r2SCAN0 gives NaBrO3 (sodium bromate) [P213] a modulus of elasticity in shear (isotropic) of 19.8 GPa, an E$_{iso}$ of 49.8 GPa, an isotropic Poisson's ratio of 0.255, an elastic modulus C$_{11}$ of 64.4 GPa, an elastic modulus C$_{12}$ of 18.6 GPa and an elastic modulus C$_{13}$ of 18.6 GPa. Experimentally, it has a shear modulus of 16.68 GPa (cubic, single crystal, 298 K, Hill average of single-crystal constants, adiabatic, ultrasonic pulse), a Poisson's ratio of 0.265 (cubic, single crystal, 298 K, Hill average of single-crystal constants, adiabatic, ultrasonic pulse), a C11 of 54.5 GPa (cubic, single crystal, 298 K) and a C12 of 17.6 GPa (single crystal). vdW-DF-cx predicts that Cs$_2$In$_2$Te$_6$O$_{16}$ [P-1, No. 2] has a calculated min. direct gap of 3.00 eV. SCAN gives ZrS$_3$ (zirconium trisulfide) [P2$_1$/m, No. 11] (remark: without LO-TO splitting) a highest optical phonon frequency at Γ of 532 1/cm. When it is measured, the highest zone-centre phonon is 525 cm⁻¹ (Raman). revPBE+D3 gives L12 CrPt3 [Pm-3m] a site-resolved spin magnetic moment of Cr of 2.67 μ_B and a site-resolved spin magnetic moment of Pt of 0.04 μ_B. In the lab, it shows an ordered moment of 2.88 μB (for Cr, polarized neutron diffraction) and an ordered moment of 0.27 μB (Cu3Au type, for Pt, ordered state). revTPSS predicts that Cr23C6 [Fm-3m] has an E$_{form}$ of -0.10 eV/atom. As measured, it has a formation enthalpy of -87.2 kcal/mol (298 K). G0W0@HSE06 gives TaTl$_3$S$_4$ [I-43m, No. 217] (r2SCAN+rVV10 optimized structure) a calculated bandgap of 3.77 eV. Measurements on it find an optical gap of 2.6 eV (optical transmittance edge). DD-r2SCANH with spin-orbit coupling predicts that Bi$_2$Mg$_2$Ca [P-3m1, No. 164] (r2SCAN+rVV10 optimized structure) has a calculated min. direct gap of 0.91 eV. HSE06+D3 gives Ni (nickel) [Fm-3m, No. 225] a volume of 10.3 A^3/atom. Experimentally, it has a volume of 10.94 Å³/atom (diffraction).